Compound, Space group, Theory, Average volume per atom [A^3/atom], experiment
SnSb, Pmna, DFT (PBEsol), 28, SnSb (Fm-3m): volume = 28.79 Å³/atom (diffraction)